{"compound": "InSb (indium antimonide)", "space_group": "F4̄3m", "system": "temperature: 300, grain: 20", "measured": "thermal conductivity 18 W/(m K) (zincblende, 298 K), thermal conductivity 0.166 W/(cm K) (300 K, lattice part)", "method": "Boltzmann equation in PET-MAD, on a structure that the potential relaxed and DFT didn't", "share of the lattice thermal conductivity that is tunnelling between modes at 300 K by the Boltzmann equation in a learned potential [%]": 1.16, "share of the heat-carrying phonons' scattering that is by four-phonon collisions at 300 K by the Boltzmann equation in a learned potential [%]": 20.1, "free path beyond which half of the heat is carried at 300 K by the Boltzmann equation in a learned potential [nm]": 295.0, "lattice thermal conductivity along a at 300 K by the Boltzmann equation in a learned potential [W/(m K)]": 16.45, "lattice thermal conductivity along b at 300 K by the Boltzmann equation in a learned potential [W/(m K)]": 16.45, "lattice thermal conductivity along c at 300 K by the Boltzmann equation in a learned potential [W/(m K)]": 16.45}
{"compound": "MgHgSe2", "space_group": "Pmn21", "system": "temperature: 300", "method": "Boltzmann equation in PET-MAD, on a structure that the potential relaxed and DFT didn't", "share of the lattice thermal conductivity that is tunnelling between modes at 300 K by the Boltzmann equation in a learned potential [%]": 7.00, "share of the heat-carrying phonons' scattering that is by four-phonon collisions at 300 K by the Boltzmann equation in a learned potential [%]": 27.0, "free path beyond which half of the heat is carried at 300 K by the Boltzmann equation in a learned potential [nm]": 42.0, "lattice thermal conductivity along a at 300 K by the Boltzmann equation in a learned potential [W/(m K)]": 1.74, "lattice thermal conductivity along b at 300 K by the Boltzmann equation in a learned potential [W/(m K)]": 0.86, "lattice thermal conductivity along c at 300 K by the Boltzmann equation in a learned potential [W/(m K)]": 1.24}
{"compound": "YGaO₃", "space_group": "Pnma", "system": "temperature: 300", "method": "Boltzmann equation in PET-MAD, on a structure that the potential relaxed and DFT didn't", "share of the lattice thermal conductivity that is tunnelling between modes at 300 K by the Boltzmann equation in a learned potential [%]": 9.01, "share of the heat-carrying phonons' scattering that is by four-phonon collisions at 300 K by the Boltzmann equation in a learned potential [%]": 4.3, "free path beyond which half of the heat is carried at 300 K by the Boltzmann equation in a learned potential [nm]": 29.8, "lattice thermal conductivity along a at 300 K by the Boltzmann equation in a learned potential [W/(m K)]": 6.09, "lattice thermal conductivity along b at 300 K by the Boltzmann equation in a learned potential [W/(m K)]": 6.73, "lattice thermal conductivity along c at 300 K by the Boltzmann equation in a learned potential [W/(m K)]": 7.55}
{"compound": "MgB4", "space_group": "Pnma", "system": "temperature: 300", "method": "Boltzmann equation in PET-MAD, on a structure that the potential relaxed and DFT didn't", "share of the lattice thermal conductivity that is tunnelling between modes at 300 K by the Boltzmann equation in a learned potential [%]": 4.33, "share of the heat-carrying phonons' scattering that is by four-phonon collisions at 300 K by the Boltzmann equation in a learned potential [%]": 8.4, "free path beyond which half of the heat is carried at 300 K by the Boltzmann equation in a learned potential [nm]": 17.3, "lattice thermal conductivity along a at 300 K by the Boltzmann equation in a learned potential [W/(m K)]": 9.22, "lattice thermal conductivity along b at 300 K by the Boltzmann equation in a learned potential [W/(m K)]": 13.30, "lattice thermal conductivity along c at 300 K by the Boltzmann equation in a learned potential [W/(m K)]": 11.76}
{"compound": "HfO2", "space_group": "P42/mnm", "system": "temperature: 300", "measured": "HfO2 (monoclinic, P21/c): thermal conductivity 1.14 W/(m K); HfO2 (phase not stated): thermal conductivity 1.14 W/(m K) (298 to 698 K)", "method": "Boltzmann equation in PET-MAD, on a structure that the potential relaxed and DFT didn't", "share of the lattice thermal conductivity that is tunnelling between modes at 300 K by the Boltzmann equation in a learned potential [%]": 0.97, "share of the heat-carrying phonons' scattering that is by four-phonon collisions at 300 K by the Boltzmann equation in a learned potential [%]": 4.6, "free path beyond which half of the heat is carried at 300 K by the Boltzmann equation in a learned potential [nm]": 41.4, "lattice thermal conductivity along a at 300 K by the Boltzmann equation in a learned potential [W/(m K)]": 21.91, "lattice thermal conductivity along b at 300 K by the Boltzmann equation in a learned potential [W/(m K)]": 21.91, "lattice thermal conductivity along c at 300 K by the Boltzmann equation in a learned potential [W/(m K)]": 31.13}
{"compound": "HgGa₄Sb₄Te", "space_group": "R3m", "system": "temperature: 300", "method": "Boltzmann equation in PET-MAD, on a structure that the potential relaxed and DFT didn't", "share of the lattice thermal conductivity that is tunnelling between modes at 300 K by the Boltzmann equation in a learned potential [%]": 2.26, "share of the heat-carrying phonons' scattering that is by four-phonon collisions at 300 K by the Boltzmann equation in a learned potential [%]": 20.0, "free path beyond which half of the heat is carried at 300 K by the Boltzmann equation in a learned potential [nm]": 35.5, "lattice thermal conductivity along a at 300 K by the Boltzmann equation in a learned potential [W/(m K)]": 5.14, "lattice thermal conductivity along b at 300 K by the Boltzmann equation in a learned potential [W/(m K)]": 5.14, "lattice thermal conductivity along c at 300 K by the Boltzmann equation in a learned potential [W/(m K)]": 2.36}
{"compound": "Ag2FeSnTe4", "space_group": "I-42m", "system": "temperature: 300", "method": "Boltzmann equation in PET-OMat, on a structure that the potential relaxed and DFT didn't", "share of the lattice thermal conductivity that is tunnelling between modes at 300 K by the Boltzmann equation in a learned potential [%]": 3.61, "share of the heat-carrying phonons' scattering that is by four-phonon collisions at 300 K by the Boltzmann equation in a learned potential [%]": 27.1, "free path beyond which half of the heat is carried at 300 K by the Boltzmann equation in a learned potential [nm]": 71.0, "lattice thermal conductivity along a at 300 K by the Boltzmann equation in a learned potential [W/(m K)]": 2.04, "lattice thermal conductivity along b at 300 K by the Boltzmann equation in a learned potential [W/(m K)]": 2.04, "lattice thermal conductivity along c at 300 K by the Boltzmann equation in a learned potential [W/(m K)]": 1.87}
{"compound": "ZnSiN₂ (zinc silicon nitride)", "space_group": "Pna2₁", "system": "temperature: 300", "method": "Boltzmann equation in PET-MAD, on a structure that the potential relaxed and DFT didn't", "share of the lattice thermal conductivity that is tunnelling between modes at 300 K by the Boltzmann equation in a learned potential [%]": 0.48, "share of the heat-carrying phonons' scattering that is by four-phonon collisions at 300 K by the Boltzmann equation in a learned potential [%]": 4.1, "free path beyond which half of the heat is carried at 300 K by the Boltzmann equation in a learned potential [nm]": 590.0, "lattice thermal conductivity along a at 300 K by the Boltzmann equation in a learned potential [W/(m K)]": 50.49, "lattice thermal conductivity along b at 300 K by the Boltzmann equation in a learned potential [W/(m K)]": 48.96, "lattice thermal conductivity along c at 300 K by the Boltzmann equation in a learned potential [W/(m K)]": 50.68}
{"compound": "CdGa₂S₄ (cadmium thiogallate)", "space_group": "I4̄", "system": "temperature: 300", "method": "Boltzmann equation in PET-MAD, on a structure that the potential relaxed and DFT didn't", "share of the lattice thermal conductivity that is tunnelling between modes at 300 K by the Boltzmann equation in a learned potential [%]": 0.85, "share of the heat-carrying phonons' scattering that is by four-phonon collisions at 300 K by the Boltzmann equation in a learned potential [%]": 10.1, "free path beyond which half of the heat is carried at 300 K by the Boltzmann equation in a learned potential [nm]": 126.9, "lattice thermal conductivity along a at 300 K by the Boltzmann equation in a learned potential [W/(m K)]": 7.28, "lattice thermal conductivity along b at 300 K by the Boltzmann equation in a learned potential [W/(m K)]": 7.28, "lattice thermal conductivity along c at 300 K by the Boltzmann equation in a learned potential [W/(m K)]": 7.37}
{"compound": "Sc₄Ge₃O₁₂", "space_group": "P1̄", "system": "temperature: 300, grain: 20", "method": "Boltzmann equation in PET-MAD, on a structure that the potential relaxed and DFT didn't", "share of the lattice thermal conductivity that is tunnelling between modes at 300 K by the Boltzmann equation in a learned potential [%]": 16.43, "share of the heat-carrying phonons' scattering that is by four-phonon collisions at 300 K by the Boltzmann equation in a learned potential [%]": 3.7, "free path beyond which half of the heat is carried at 300 K by the Boltzmann equation in a learned potential [nm]": 22.8, "lattice thermal conductivity along a at 300 K by the Boltzmann equation in a learned potential [W/(m K)]": 5.28, "lattice thermal conductivity along b at 300 K by the Boltzmann equation in a learned potential [W/(m K)]": 6.02, "lattice thermal conductivity along c at 300 K by the Boltzmann equation in a learned potential [W/(m K)]": 4.78}
{"compound": "GaAs (gallium arsenide)", "space_group": "F4̄3m", "system": "temperature: 300, grain: 20", "measured": "thermal conductivity 0.46 W/(cm K) (300 K), thermal conductivity 46 W/(m K) (typical value)", "method": "Boltzmann equation in PET-MAD, on a structure that the potential relaxed and DFT didn't", "share of the lattice thermal conductivity that is tunnelling between modes at 300 K by the Boltzmann equation in a learned potential [%]": 0.55, "share of the heat-carrying phonons' scattering that is by four-phonon collisions at 300 K by the Boltzmann equation in a learned potential [%]": 12.4, "free path beyond which half of the heat is carried at 300 K by the Boltzmann equation in a learned potential [nm]": 141.4, "lattice thermal conductivity along a at 300 K by the Boltzmann equation in a learned potential [W/(m K)]": 36.39, "lattice thermal conductivity along b at 300 K by the Boltzmann equation in a learned potential [W/(m K)]": 36.39, "lattice thermal conductivity along c at 300 K by the Boltzmann equation in a learned potential [W/(m K)]": 36.39}
{"compound": "LiYCl₄", "space_group": "I4₁/a", "system": "temperature: 300", "method": "Boltzmann equation in PET-MAD, on a structure that the potential relaxed and DFT didn't", "share of the lattice thermal conductivity that is tunnelling between modes at 300 K by the Boltzmann equation in a learned potential [%]": 21.00, "share of the heat-carrying phonons' scattering that is by four-phonon collisions at 300 K by the Boltzmann equation in a learned potential [%]": 8.0, "free path beyond which half of the heat is carried at 300 K by the Boltzmann equation in a learned potential [nm]": 11.8, "lattice thermal conductivity along a at 300 K by the Boltzmann equation in a learned potential [W/(m K)]": 1.46, "lattice thermal conductivity along b at 300 K by the Boltzmann equation in a learned potential [W/(m K)]": 1.46, "lattice thermal conductivity along c at 300 K by the Boltzmann equation in a learned potential [W/(m K)]": 1.45}
{"compound": "In₂TeS₄", "space_group": "I4/m", "system": "temperature: 300", "method": "Boltzmann equation in PET-MAD, on a structure that the potential relaxed and DFT didn't", "share of the lattice thermal conductivity that is tunnelling between modes at 300 K by the Boltzmann equation in a learned potential [%]": 2.85, "share of the heat-carrying phonons' scattering that is by four-phonon collisions at 300 K by the Boltzmann equation in a learned potential [%]": 9.6, "free path beyond which half of the heat is carried at 300 K by the Boltzmann equation in a learned potential [nm]": 33.6, "lattice thermal conductivity along a at 300 K by the Boltzmann equation in a learned potential [W/(m K)]": 3.85, "lattice thermal conductivity along b at 300 K by the Boltzmann equation in a learned potential [W/(m K)]": 3.85, "lattice thermal conductivity along c at 300 K by the Boltzmann equation in a learned potential [W/(m K)]": 4.46}
{"compound": "MgSe (magnesium selenide)", "space_group": "F4̄3m", "system": "temperature: 300", "method": "Boltzmann equation in PET-MAD, on a structure that the potential relaxed and DFT didn't", "share of the lattice thermal conductivity that is tunnelling between modes at 300 K by the Boltzmann equation in a learned potential [%]": 1.02, "share of the heat-carrying phonons' scattering that is by four-phonon collisions at 300 K by the Boltzmann equation in a learned potential [%]": 15.4, "free path beyond which half of the heat is carried at 300 K by the Boltzmann equation in a learned potential [nm]": 81.5, "lattice thermal conductivity along a at 300 K by the Boltzmann equation in a learned potential [W/(m K)]": 24.73, "lattice thermal conductivity along b at 300 K by the Boltzmann equation in a learned potential [W/(m K)]": 24.73, "lattice thermal conductivity along c at 300 K by the Boltzmann equation in a learned potential [W/(m K)]": 24.73}
{"compound": "Li2HfO3", "space_group": "Cmmm", "system": "temperature: 300", "method": "Boltzmann equation in PET-MAD, on a structure that the potential relaxed and DFT didn't", "share of the lattice thermal conductivity that is tunnelling between modes at 300 K by the Boltzmann equation in a learned potential [%]": 3.51, "share of the heat-carrying phonons' scattering that is by four-phonon collisions at 300 K by the Boltzmann equation in a learned potential [%]": 12.2, "free path beyond which half of the heat is carried at 300 K by the Boltzmann equation in a learned potential [nm]": 57.8, "lattice thermal conductivity along a at 300 K by the Boltzmann equation in a learned potential [W/(m K)]": 14.94, "lattice thermal conductivity along b at 300 K by the Boltzmann equation in a learned potential [W/(m K)]": 5.05, "lattice thermal conductivity along c at 300 K by the Boltzmann equation in a learned potential [W/(m K)]": 15.62}
{"compound": "AlCrO3", "space_group": "R-3", "system": "temperature: 300", "method": "Boltzmann equation in PET-OMat, on a structure that the potential relaxed and DFT didn't", "share of the lattice thermal conductivity that is tunnelling between modes at 300 K by the Boltzmann equation in a learned potential [%]": 1.50, "share of the heat-carrying phonons' scattering that is by four-phonon collisions at 300 K by the Boltzmann equation in a learned potential [%]": 2.8, "free path beyond which half of the heat is carried at 300 K by the Boltzmann equation in a learned potential [nm]": 56.0, "lattice thermal conductivity along a at 300 K by the Boltzmann equation in a learned potential [W/(m K)]": 26.19, "lattice thermal conductivity along b at 300 K by the Boltzmann equation in a learned potential [W/(m K)]": 26.19, "lattice thermal conductivity along c at 300 K by the Boltzmann equation in a learned potential [W/(m K)]": 28.62}
{"compound": "Na₆MgCl₈", "space_group": "Fm3̄m", "system": "temperature: 300", "method": "Boltzmann equation in PET-MAD, on a structure that the potential relaxed and DFT didn't", "share of the lattice thermal conductivity that is tunnelling between modes at 300 K by the Boltzmann equation in a learned potential [%]": 29.08, "share of the heat-carrying phonons' scattering that is by four-phonon collisions at 300 K by the Boltzmann equation in a learned potential [%]": 12.8, "free path beyond which half of the heat is carried at 300 K by the Boltzmann equation in a learned potential [nm]": 5.4, "lattice thermal conductivity along a at 300 K by the Boltzmann equation in a learned potential [W/(m K)]": 1.41, "lattice thermal conductivity along b at 300 K by the Boltzmann equation in a learned potential [W/(m K)]": 1.41, "lattice thermal conductivity along c at 300 K by the Boltzmann equation in a learned potential [W/(m K)]": 1.41}
{"compound": "Ca₂Hf₇O₁₆", "space_group": "R3̄", "system": "temperature: 300, grain: 20", "method": "Boltzmann equation in PET-MAD, on a structure that the potential relaxed and DFT didn't", "share of the lattice thermal conductivity that is tunnelling between modes at 300 K by the Boltzmann equation in a learned potential [%]": 10.48, "share of the heat-carrying phonons' scattering that is by four-phonon collisions at 300 K by the Boltzmann equation in a learned potential [%]": 3.4, "free path beyond which half of the heat is carried at 300 K by the Boltzmann equation in a learned potential [nm]": 45.9, "lattice thermal conductivity along a at 300 K by the Boltzmann equation in a learned potential [W/(m K)]": 5.69, "lattice thermal conductivity along b at 300 K by the Boltzmann equation in a learned potential [W/(m K)]": 5.69, "lattice thermal conductivity along c at 300 K by the Boltzmann equation in a learned potential [W/(m K)]": 5.11}
{"compound": "Ga₂O₃ (gallium(III) oxide)", "space_group": "C2/m", "system": "temperature: 300", "measured": "Ga2O3 (β, C2/m): thermal conductivity 21 W/(m K), thermal conductivity 0.2 W/(cm K)", "method": "Boltzmann equation in PET-MAD, on a structure that the potential relaxed and DFT didn't", "share of the lattice thermal conductivity that is tunnelling between modes at 300 K by the Boltzmann equation in a learned potential [%]": 1.86, "share of the heat-carrying phonons' scattering that is by four-phonon collisions at 300 K by the Boltzmann equation in a learned potential [%]": 4.9, "free path beyond which half of the heat is carried at 300 K by the Boltzmann equation in a learned potential [nm]": 61.0, "lattice thermal conductivity along a at 300 K by the Boltzmann equation in a learned potential [W/(m K)]": 12.41, "lattice thermal conductivity along b at 300 K by the Boltzmann equation in a learned potential [W/(m K)]": 21.08, "lattice thermal conductivity along c at 300 K by the Boltzmann equation in a learned potential [W/(m K)]": 16.58}
{"compound": "MgTe (magnesium telluride)", "space_group": "F4̄3m", "system": "temperature: 300", "method": "Boltzmann equation in PET-MAD, on a structure that the potential relaxed and DFT didn't", "share of the lattice thermal conductivity that is tunnelling between modes at 300 K by the Boltzmann equation in a learned potential [%]": 1.07, "share of the heat-carrying phonons' scattering that is by four-phonon collisions at 300 K by the Boltzmann equation in a learned potential [%]": 19.0, "free path beyond which half of the heat is carried at 300 K by the Boltzmann equation in a learned potential [nm]": 210.9, "lattice thermal conductivity along a at 300 K by the Boltzmann equation in a learned potential [W/(m K)]": 17.15, "lattice thermal conductivity along b at 300 K by the Boltzmann equation in a learned potential [W/(m K)]": 17.15, "lattice thermal conductivity along c at 300 K by the Boltzmann equation in a learned potential [W/(m K)]": 17.15}
{"compound": "Nd₂Si₂O₇ (neodymium disilicate)", "space_group": "C2/m", "system": "temperature: 300", "measured": "Nd2Si2O7 (P41): thermal conductivity 1.2 W/(m K) (polycrystal, 295 K, steady-state thermoreflectance)", "method": "Boltzmann equation in PET-OMat, on a structure that the potential relaxed and DFT didn't", "share of the lattice thermal conductivity that is tunnelling between modes at 300 K by the Boltzmann equation in a learned potential [%]": 5.23, "share of the heat-carrying phonons' scattering that is by four-phonon collisions at 300 K by the Boltzmann equation in a learned potential [%]": 15.3, "free path beyond which half of the heat is carried at 300 K by the Boltzmann equation in a learned potential [nm]": 16.2, "lattice thermal conductivity along a at 300 K by the Boltzmann equation in a learned potential [W/(m K)]": 6.92, "lattice thermal conductivity along b at 300 K by the Boltzmann equation in a learned potential [W/(m K)]": 3.45, "lattice thermal conductivity along c at 300 K by the Boltzmann equation in a learned potential [W/(m K)]": 4.23}
{"compound": "NaGe3P3", "space_group": "Pmc21", "system": "temperature: 300", "method": "Boltzmann equation in PET-MAD, on a structure that the potential relaxed and DFT didn't", "share of the lattice thermal conductivity that is tunnelling between modes at 300 K by the Boltzmann equation in a learned potential [%]": 2.58, "share of the heat-carrying phonons' scattering that is by four-phonon collisions at 300 K by the Boltzmann equation in a learned potential [%]": 10.7, "free path beyond which half of the heat is carried at 300 K by the Boltzmann equation in a learned potential [nm]": 22.8, "lattice thermal conductivity along a at 300 K by the Boltzmann equation in a learned potential [W/(m K)]": 9.09, "lattice thermal conductivity along b at 300 K by the Boltzmann equation in a learned potential [W/(m K)]": 0.83, "lattice thermal conductivity along c at 300 K by the Boltzmann equation in a learned potential [W/(m K)]": 1.94}
{"compound": "AgCdGaTe3", "space_group": "C222", "system": "temperature: 300", "method": "Boltzmann equation in PET-MAD, on a structure that the potential relaxed and DFT didn't", "share of the lattice thermal conductivity that is tunnelling between modes at 300 K by the Boltzmann equation in a learned potential [%]": 5.60, "share of the heat-carrying phonons' scattering that is by four-phonon collisions at 300 K by the Boltzmann equation in a learned potential [%]": 20.1, "free path beyond which half of the heat is carried at 300 K by the Boltzmann equation in a learned potential [nm]": 95.9, "lattice thermal conductivity along a at 300 K by the Boltzmann equation in a learned potential [W/(m K)]": 2.24, "lattice thermal conductivity along b at 300 K by the Boltzmann equation in a learned potential [W/(m K)]": 2.16, "lattice thermal conductivity along c at 300 K by the Boltzmann equation in a learned potential [W/(m K)]": 2.31}
{"compound": "IrAsS", "space_group": "Pca21", "system": "temperature: 300", "method": "Boltzmann equation in PET-MAD, on a structure that the potential relaxed and DFT didn't", "share of the lattice thermal conductivity that is tunnelling between modes at 300 K by the Boltzmann equation in a learned potential [%]": 0.16, "share of the heat-carrying phonons' scattering that is by four-phonon collisions at 300 K by the Boltzmann equation in a learned potential [%]": 3.0, "free path beyond which half of the heat is carried at 300 K by the Boltzmann equation in a learned potential [nm]": 199.0, "lattice thermal conductivity along a at 300 K by the Boltzmann equation in a learned potential [W/(m K)]": 35.22, "lattice thermal conductivity along b at 300 K by the Boltzmann equation in a learned potential [W/(m K)]": 32.87, "lattice thermal conductivity along c at 300 K by the Boltzmann equation in a learned potential [W/(m K)]": 35.71}
{"compound": "AgZn₂GaSe₄", "space_group": "I4̄2m", "system": "temperature: 300", "method": "Boltzmann equation in PET-MAD, on a structure that the potential relaxed and DFT didn't", "share of the lattice thermal conductivity that is tunnelling between modes at 300 K by the Boltzmann equation in a learned potential [%]": 3.79, "share of the heat-carrying phonons' scattering that is by four-phonon collisions at 300 K by the Boltzmann equation in a learned potential [%]": 18.1, "free path beyond which half of the heat is carried at 300 K by the Boltzmann equation in a learned potential [nm]": 54.2, "lattice thermal conductivity along a at 300 K by the Boltzmann equation in a learned potential [W/(m K)]": 3.19, "lattice thermal conductivity along b at 300 K by the Boltzmann equation in a learned potential [W/(m K)]": 3.19, "lattice thermal conductivity along c at 300 K by the Boltzmann equation in a learned potential [W/(m K)]": 2.82}
{"compound": "Cu2BeGeTe4", "space_group": "I-4", "system": "temperature: 300", "method": "Boltzmann equation in PET-MAD, on a structure that the potential relaxed and DFT didn't", "share of the lattice thermal conductivity that is tunnelling between modes at 300 K by the Boltzmann equation in a learned potential [%]": 0.44, "share of the heat-carrying phonons' scattering that is by four-phonon collisions at 300 K by the Boltzmann equation in a learned potential [%]": 13.5, "free path beyond which half of the heat is carried at 300 K by the Boltzmann equation in a learned potential [nm]": 219.4, "lattice thermal conductivity along a at 300 K by the Boltzmann equation in a learned potential [W/(m K)]": 13.22, "lattice thermal conductivity along b at 300 K by the Boltzmann equation in a learned potential [W/(m K)]": 13.22, "lattice thermal conductivity along c at 300 K by the Boltzmann equation in a learned potential [W/(m K)]": 12.64}
{"compound": "MgGeTeO6", "space_group": "P312", "system": "temperature: 300", "method": "Boltzmann equation in PET-MAD, on a structure that the potential relaxed and DFT didn't", "share of the lattice thermal conductivity that is tunnelling between modes at 300 K by the Boltzmann equation in a learned potential [%]": 2.10, "share of the heat-carrying phonons' scattering that is by four-phonon collisions at 300 K by the Boltzmann equation in a learned potential [%]": 3.5, "free path beyond which half of the heat is carried at 300 K by the Boltzmann equation in a learned potential [nm]": 48.0, "lattice thermal conductivity along a at 300 K by the Boltzmann equation in a learned potential [W/(m K)]": 15.23, "lattice thermal conductivity along b at 300 K by the Boltzmann equation in a learned potential [W/(m K)]": 15.23, "lattice thermal conductivity along c at 300 K by the Boltzmann equation in a learned potential [W/(m K)]": 6.70}
{"compound": "Ag₂CdSiS₄", "space_group": "I4̄", "system": "temperature: 300", "method": "Boltzmann equation in PET-MAD, on a structure that the potential relaxed and DFT didn't", "share of the lattice thermal conductivity that is tunnelling between modes at 300 K by the Boltzmann equation in a learned potential [%]": 28.69, "share of the heat-carrying phonons' scattering that is by four-phonon collisions at 300 K by the Boltzmann equation in a learned potential [%]": 30.5, "free path beyond which half of the heat is carried at 300 K by the Boltzmann equation in a learned potential [nm]": 5.5, "lattice thermal conductivity along a at 300 K by the Boltzmann equation in a learned potential [W/(m K)]": 0.52, "lattice thermal conductivity along b at 300 K by the Boltzmann equation in a learned potential [W/(m K)]": 0.52, "lattice thermal conductivity along c at 300 K by the Boltzmann equation in a learned potential [W/(m K)]": 0.46}
{"compound": "Mg₂GaAsN₄", "space_group": "Pmn2₁", "system": "temperature: 300", "method": "Boltzmann equation in PET-MAD, on a structure that the potential relaxed and DFT didn't", "share of the lattice thermal conductivity that is tunnelling between modes at 300 K by the Boltzmann equation in a learned potential [%]": 0.35, "share of the heat-carrying phonons' scattering that is by four-phonon collisions at 300 K by the Boltzmann equation in a learned potential [%]": 2.1, "free path beyond which half of the heat is carried at 300 K by the Boltzmann equation in a learned potential [nm]": 282.2, "lattice thermal conductivity along a at 300 K by the Boltzmann equation in a learned potential [W/(m K)]": 67.00, "lattice thermal conductivity along b at 300 K by the Boltzmann equation in a learned potential [W/(m K)]": 47.36, "lattice thermal conductivity along c at 300 K by the Boltzmann equation in a learned potential [W/(m K)]": 66.34}
{"compound": "ZnGa₂O₄ (zinc gallate)", "space_group": "Fd3̄m", "system": "temperature: 300", "measured": "thermal conductivity 22.1 W/(m K) (spinel, single crystal, 298 K)", "method": "Boltzmann equation in PET-MAD, on a structure that the potential relaxed and DFT didn't", "share of the lattice thermal conductivity that is tunnelling between modes at 300 K by the Boltzmann equation in a learned potential [%]": 4.00, "share of the heat-carrying phonons' scattering that is by four-phonon collisions at 300 K by the Boltzmann equation in a learned potential [%]": 3.0, "free path beyond which half of the heat is carried at 300 K by the Boltzmann equation in a learned potential [nm]": 117.7, "lattice thermal conductivity along a at 300 K by the Boltzmann equation in a learned potential [W/(m K)]": 21.06, "lattice thermal conductivity along b at 300 K by the Boltzmann equation in a learned potential [W/(m K)]": 21.06, "lattice thermal conductivity along c at 300 K by the Boltzmann equation in a learned potential [W/(m K)]": 21.06}
{"compound": "Sr₇Sn(BO₃)₆", "space_group": "R3̄", "system": "temperature: 300", "method": "Boltzmann equation in PET-MAD, on a structure that the potential relaxed and DFT didn't", "share of the lattice thermal conductivity that is tunnelling between modes at 300 K by the Boltzmann equation in a learned potential [%]": 36.01, "share of the heat-carrying phonons' scattering that is by four-phonon collisions at 300 K by the Boltzmann equation in a learned potential [%]": 12.2, "free path beyond which half of the heat is carried at 300 K by the Boltzmann equation in a learned potential [nm]": 11.1, "lattice thermal conductivity along a at 300 K by the Boltzmann equation in a learned potential [W/(m K)]": 1.16, "lattice thermal conductivity along b at 300 K by the Boltzmann equation in a learned potential [W/(m K)]": 1.16, "lattice thermal conductivity along c at 300 K by the Boltzmann equation in a learned potential [W/(m K)]": 1.36}
{"compound": "ZnSe (zinc selenide)", "space_group": "F4̄3m", "system": "temperature: 300", "measured": "thermal conductivity 17.68 W/(m K) (295 K, photopyroelectric diffusivity and effusivity), thermal conductivity 18 W/(m K) (300 K, CVD material)", "method": "Boltzmann equation in PET-MAD, on a structure that the potential relaxed and DFT didn't", "share of the lattice thermal conductivity that is tunnelling between modes at 300 K by the Boltzmann equation in a learned potential [%]": 0.96, "share of the heat-carrying phonons' scattering that is by four-phonon collisions at 300 K by the Boltzmann equation in a learned potential [%]": 15.8, "free path beyond which half of the heat is carried at 300 K by the Boltzmann equation in a learned potential [nm]": 140.1, "lattice thermal conductivity along a at 300 K by the Boltzmann equation in a learned potential [W/(m K)]": 21.61, "lattice thermal conductivity along b at 300 K by the Boltzmann equation in a learned potential [W/(m K)]": 21.61, "lattice thermal conductivity along c at 300 K by the Boltzmann equation in a learned potential [W/(m K)]": 21.61}